First-principles data

Measurements on unstrained SiO2 (P6222) find a volume of 13.23 Å³/atom (diffraction). With PET-OMAD-S (machine-learned potential), we obtain for SiO2 [P6222] (-1% uniaxial strain along [0001]) a cell volume per atom of 13.8 A^3/atom.
Experiment gives unstrained Pb0.5Sn0.5Te (alloy, cubic rocksalt, Fm-3m) a highest zone-centre phonon of 41.13 cm⁻¹ (300 K, inelastic neutron scattering). Calculations on PbSnTe2 [P4/mmm] (+1.5% uniaxial strain along [100], other dimensions held) with GGA-PBEsol (remark: without LO-TO splitting) yield a highest phonon wavenumber at q = 0 (without LO–TO splitting) of 86 cm⁻¹.
With SCAN, we obtain for Pt6GeSi2 [P-6] (+1% [0001] uniaxial strain) a D(E) averaged from about 0.2 eV below to about 0.2 eV above EF of 0.199 states/eV per atom.
Calculations on Ni2CoSi6 [Immm] ((001) in-plane biaxial strain of -2.4%) with LDA yield a D(E) averaged from about 0.2 eV below to about 0.2 eV above EF of 0.143 states/eV per atom, a strain energy of 16.58 meV/atom and a mean in-plane normal stress in the tension-positive convention of -9.187 GPa.
Calculations on Sn2CuAg5 [Pmm2] ((001) in-plane biaxial strain of +1.5%) with GGA-PBEsol yield a D(E) averaged from about 0.2 eV below to about 0.2 eV above EF of 0.257 states/eV per atom and a mean in-plane normal stress in the tension-positive convention of 1.966 GPa.
With MACE-MPA-0 (machine-learned potential), we obtain for a freestanding sheet of ZrSe2 (zirconium diselenide) (uniaxially strained by +2.4% along a shortest lattice vector) a strain energy of 4.336 meV/atom and a uniaxial stress (tension positive) of 1.336 N/m.
With GFN1-xTB (tight binding), we obtain for a freestanding sheet of WNbS2Se2 (uniaxially strained by +1% along a shortest lattice vector) a theoretical band gap of 0.00 eV.
With GGA-PBE, we obtain for PbAl2ZnO6 [P-6m2] (constrained to the ZnSc2PbO6 lattice) a mean distance to the closest neighbouring atom of 2.084 Å and a mean distance d_avg of the 7 nearest atoms from the Al site of 2.277 Å.
With LDA, we obtain for CoNi3Si8 [Pmmm] (remark: doubtful) a D(E) averaged from about 0.4 eV below to about 0.4 eV above EF of 0.190 states/eV per atom.
Calculations on VMg4N4 [P-43m] ((110) in-plane biaxial strain of -2.4%) with optB88-vdW yield a theoretical band gap of 0.00 eV.
With r²SCAN, we obtain for a freestanding sheet of AlPd5I2 a vacuum work function of 4.59 eV.
In experiments on Ag (P63/mmc), the volume is 17.81 Å³/atom (diffraction). With r²SCAN, we obtain for hcp Ag [P63/mmc] a cell volume per atom of 17.4 A^3/atom.
Calculations on Cd6S3Se2Te [Cm] (+0.8% [010] uniaxial strain) with Stillinger-Weber (force field) yield a strain energy of 0.422 meV/atom and a σ (uniaxial, tension positive) of 0.636 GPa.
Calculations on GeSn2N4 [P2_1/m] ((001) in-plane biaxial strain of +2%) with GGA-PBE yield a unit-cell parameter a of 8.799 Å, a b of 3.411 Å, a lattice parameter c of 8.608 Å, a volumetric mass density of 5.450 g/cm^3, a mean distance to the closest neighbouring atom of 1.951 Å and a distance from nitrogen to the closest atom in its first coordination shell of 1.851 Å.
With GGA-PBE, we obtain for Al2LuLaO6 [R32] a CBM effective mass of 1.67 m_0.
With rev-vdW-DF2, we obtain for BP (boron phosphide) [P6_3/mmc] (-1% [1-100] uniaxial strain) a strain energy of 1.927 meV/atom and a σ (uniaxial, tension positive) of -3.852 GPa.